| formula | symmetry | system | functional | result | observed |
|---|---|---|---|---|---|
| Al2 Fe3 Ge3 | #2 | - | hybrid DFT (HSE06) | calculated band-gap energy 0.31 eV | - |
| CsCl-type LaHg | - | - | DFT (r2SCAN) | average volume per atom 29.6 A^3/atom | volume = 28.85 Å³/atom (diffraction) |
| Cr1 Eu2 O4 | #139 | - | r2SCAN+rVV10 | density 7.96 g/cm3; formation energy ΔEcp relative to the most competing phases -94 meV atom⁻¹; cohesive energy (E_coh) 5.95 eV atom⁻¹; electronic density of states at the Fermi level N(EF) 1.30 per eV per atom | - |
| Ti2ReRu3Ge2 | Pn-3m | - | DFT (r2SCAN) | net magnetic moment μ 0.00 μ_B/atom | - |
| ferruccite (sodium fluoroborate) | #63 | - | DD-r2SCANH | lowest direct band-to-band transition energy minus band gap in DD-r2SCANH 0.20 eV | - |
| trirutile nickel tantalate | - | - | r2SCAN+U | average volume per atom 11.3 A^3/atom | volume = 11.33 Å³/atom (diffraction) |
| Cl5 Pb1 Y1 | #9 | - | r2SCAN+rVV10 | average volume per atom 24.9 A^3/atom | - |
| Cs2 F6 Ni1 Pd1 | #123 | element: Pd | r2SCAN+U+V | average Hubbard interaction ⟨U⟩ by the linear-response (LR) method at the r2SCAN level 5.07 eV; average intersite interaction V with the ligands from r2SCAN linear-response theory 1.53 eV | - |
| Cs2 F6 Ga1 In1 | #225 | - | HSE06, on r2SCAN's cells | dE_g/dP (HSE06) -67.2 meV per GPa; HSE06 band gap volume deformation potential 2.77 eV | - |
| B3 O6 Sb1 | #5 | - | r2SCAN+D4 | calculated minimum direct band gap 4.92 eV | - |
| Ba3 Cl1 In1 S4 | #140 | - | DFT (PBE) | average volume per atom 28.8 A^3/atom | volume = 27.93 Å³/atom (296 K, diffraction) |
| C1 Cs3 O8 V1 | #8 | - | r2SCAN+rVV10 | shear modulus G 10 GPa; Young's modulus of elasticity 27 GPa | - |
| manganese metavanadate | #15 | - | r2SCAN+U | calculated minimum direct band gap 1.83 eV | MnV2O6 (C2/m): smallest direct gap = 1.44 eV (powder, diffuse reflectance) |
| Ba1 Lu2 Ni1 O5 | #71 | - | DFT (r2SCAN) | shear modulus G 80 GPa; Young's modulus of elasticity 206 GPa | - |
| κ-aluminum oxide | - | - | hybrid DFT (HSE06) | calculated band-gap energy 7.04 eV | Al2O3 (phase not stated): band gap = 9.0 eV (approximate) |
| Rb2CuVS4 | Fddd | - | DFT (r2SCAN) | average volume per atom 26.9 A^3/atom | volume = 26.55 Å³/atom (293 K, diffraction) |
| B2 Be1 O4 | #7 | - | DFT (r2SCAN) | net magnetic moment μ 0.00 μ_B/atom | - |
| Ir1 Ni1 Re1 | #11 | - | DFT (r2SCAN) | density 18.50 g/cm3; formation energy ΔEcp relative to the most competing phases 50 meV atom⁻¹; cohesive energy (E_coh) 6.60 eV atom⁻¹; electronic density of states at the Fermi level N(EF) 0.70 per eV per atom | - |
| As2 B1 Li3 Se8 | #81 | - | DFT (r2SCAN) | formation energy per atom -0.48 eV atom⁻¹ | - |
| KLiO | C2/c | - | DFT (PBE) | calculated minimum direct band gap 2.22 eV | - |
| Co1 O1 Se1 Sr1 | #186 | compare: mixture | LDA against the same mixture | ΔE_LDA vs. competing-phase mixture 77 meV atom⁻¹ | - |
| CaB2Se4 | Cccm | - | HSE06 under pressure (with r2SCAN+rVV10's cells and pressures) | HSE06 minimum direct gap deformation potential dE_g^dir/d ln V 2.57 eV | - |
| cupric bromide | #12 | - | DFT (PBEsol) | frontier d-band width W 1.00 eV; maximum hopping amplitude t_max of the frontier d bands 0.132 eV; number of dimensions spanned by the strong hopping paths 2; spread in frontier d-orbital energies εd 0.00 eV | - |
| Sr2Sb2O2S3 | C2/m | - | hybrid DFT (HSE06) | calculated minimum direct band gap 1.75 eV | Sr2Sb2O2S3 (P21/c): band gap = 2.44 eV (powder, diffuse reflectance) |